Within optB86b-vdW, haydeeite (Cu3Mg(OH)6Cl2) is found to have a theoretical band gap of 0.36 eV.

matlockite-type bismuth(III) oxychloride was studied in revPBE+D3 (remark: the highest of several in any direction), where its LO phonon at Γ equals 518 cm⁻¹.

Within vdW-DF2, rock-salt rubidium iodide in Fm-3m (remark: without LO-TO splitting) is found to have a highest zone-center phonon frequency of 77 cm⁻¹. When RbI (Fm-3m) is measured, the highest zone-centre phonon is 76 cm⁻¹ (film, far-infrared transmission).

vanadium aluminium carbide MAX phase was studied in LAK (remark: without LO-TO splitting), where its highest zone-center phonon frequency equals 697 cm⁻¹.